Calculations on Al4S4TeSe (Cm) (-1.5% biaxial strain in the (100) plane) with HSE06+D3(BJ) yield a theoretical direct gap Eg,dir of 1.736 eV, a strain energy of 5.026 meV/atom and an average in-plane normal stress (+ tensile, − compressive) of -2.621 GPa.

With HSEsol, we obtain for CdZnSnSe4 (I-4, No. 82) ((001) in-plane biaxial strain of -1%) a theoretical direct gap Eg,dir of 1.687 eV.

With DFT-HSE06, we obtain for LaTaO4 (lanthanum tantalate) (I4_1/a, No. 88) a theoretical direct gap Eg,dir of 6.502 eV.

Calculations on ScNbO4 (C2/c) (on the lattice of LuNbO4) with optPBE-vdW yield a theoretical direct gap Eg,dir of 3.332 eV. Experiment gives unstrained ScNbO4 (monoclinic wolframite-type, P2/c) a band gap of 4.8 eV (powder, UV-vis diffuse reflectance).

With DFT-HSE06, we obtain for Ba2InO3Cl (P4/nmm, No. 129) a theoretical direct gap Eg,dir of 4.102 eV.

With DFT-HSE06, we obtain for RbCdAs (P4/nmm, No. 129) a theoretical direct gap Eg,dir of 0.862 eV.

Calculations on ordered K0.5Na0.5NbO3 (Pm, No. 6) ((001) in-plane biaxial strain of -1.5%) with DFT-r2SCAN yield a theoretical direct gap Eg,dir of 3.369 eV.

Calculations on γ-indium monoselenide ((0001) in-plane biaxial strain of -1%) with HSEsol yield a theoretical direct gap Eg,dir of 1.232 eV. In the lab, unstrained InSe (rhombohedral, R3m) shows a smallest direct gap of 1.35 eV.